Within r2SCAN meta-GGA, neutral Sb_Te (site 1 of 2) in Y6Si2SbTe3 (space group P-1, #2) (36-atom cell) is found to have a density of states within about 0.4 eV of the Fermi level of 0.182 states/eV per atom.
Sr4AuZn3 (space group Pmm2, #25) was studied in r2SCAN+SOC, where its density of states within about 0.4 eV of the Fermi level equals 0.749 states/eV per atom.
the SrMgAuAg (11-20) surface (space group R3m, #160) (7.0 Å film) was studied in r2SCAN meta-GGA, where its surface energy equals 0.76 J/m2.
GaAl5N6 (space group P3m1) was studied in mBJ, where its calculated widest gap near the Fermi level equals 4.519 eV and its calculated gap between filled and empty levels equals 4.519 eV.
Within r2SCAN-L, the ScTaRuFe (110) surface (space group F-43m, #216) (4.4 Å film) is found to have a work function of 3.97 eV.
the RbBS2 (11-20) surface (space group R-3c, #167) (7.9 Å film) was studied in HISS+SOC, where its ionization potential equals 4.83 eV.
Within PBE0, S_O (site 1 of 6) in CoI2O6 (space group P2_1, #4) (1 in 24) is found to have a calculated widest gap near the Fermi level of 4.588 eV, a calculated gap between filled and empty levels of 4.588 eV, a net spin moment of the cell of 12 μB and a largest spin moment on one atom of 2.715 μB. When undoped CoI2O6 (P21) is measured, the band gap is 3.7 eV (powder, optical absorption edge).
Within HSE06 hybrid DFT, neutral C_i in ZrV3Mo2N6 (space group P3m1, #156) (48-atom cell) is found to have a density of states within about 0.4 eV of the Fermi level of 0.347 states/eV per atom.
Within HSE06+D3(BJ), InGa3Te2Se2 (space group P3m1, #156) is found to have a calculated widest gap near the Fermi level of 0.914 eV and a calculated gap between filled and empty levels of 0.914 eV.
Within SevenNet-0+D3(BJ) (machine-learned potential), BaSrZrTiO6 (space group F-43m) is found to have a volume of 13.6 Å³/atom.
Neutral Se_Hg in HgGaAlS3Se (space group P1, #1) (35-atom cell, from the pure elements) was studied in r2SCAN meta-GGA, where its formation energy equals 2.03 eV.
Sb substituting for Se (site 7 of 7) in Cd4Zn4Se7Te (space group P3m1) (14.3% Sb) was studied in optPBE-vdW (remark: doubtful), where its net spin moment of the cell equals 0.102 μB and its largest spin moment on one atom equals 0.037 μB.
Ge2SeTe (space group P2_1/m, #11) was studied in rev-vdW-DF2, where its volume equals 25.6 Å³/atom.
the K2LiInAs2 (110) surface (space group Cmce, #64) (14.8 Å film) was studied in DFT (PBEsol), where its electron affinity equals 2.97 eV.
A (100) film of Hf4TiC5 (about 7 Å thick ({310} on the underlying cubic axes)) was studied in SOGGA, where its calculated band gap equals 0.00 eV.
TlCuSe (space group P4/nmm) was studied in rev-vdW-DF2, where its volume equals 22.6 Å³/atom.
Within r2SCAN+D4, Hg_Al (site 1 of 2) in SrAl4O7 (space group C2/c, #15) (1 in 16) is found to have a calculated widest gap near the Fermi level of 3.636 eV and a calculated gap between filled and empty levels of 0.522 eV. In experiments on SrAl4O7 (C2/c), the optical gap is 5.11 eV (powder, doped with 15% Dy3+, combustion synthesis, UV absorption).
Cl_O (site 1 of 4) in Bi2Fe4O9 (space group Pbam, #55) (1 in 18) was studied in r2SCAN+rVV10 (remark: not the ground state; doubtful: it includes the strain energy of another functional's geometry), where its substitution energy equals 0.96 eV.
Within DFT (PBEsol), the (100) surface of Sc2Pd2Ga (space group Immm) (4.3 Å film) is found to have a density of states within about 0.2 eV of the Fermi level of 0.828 states/eV per atom.
PbGeP2O8 (space group C2/c) was studied in r2SCAN meta-GGA, where its lattice constant a equals 16.52 Å, its lattice constant b equals 5.066 Å and its lattice constant c equals 7.979 Å.
Within OFR2, Ir substituting for Pt in PtSi2 (space group Pnnm) (1 in 8) (remark: doubtful: it includes the strain energy of another functional's geometry) is found to have a substitution energy of 0.02 eV.
Hg_Zn (site 2 of 2) in Zr4NiZn3 (space group P4/mmm, #123) (1 in 12) was studied in DFT (PBEsol), where its substitution energy equals 0.27 eV.
Neutral V_Mo (next to 1 Mo and 7 Nb) in Nb4Mo5 (space group P-3m1, #164) (36-atom cell) was studied in AM05, where its density of states within about 0.4 eV of the Fermi level equals 0.654 states/eV per atom.
Within r2SCAN meta-GGA, a neutral Rh-on-Y antisite in YRh2Sn (space group P4/mmm) (32-atom cell) is found to have a mean outward shift of the defect site's first shell of neighbours of -0.076 Å and a largest shift of a host atom of 0.166 Å.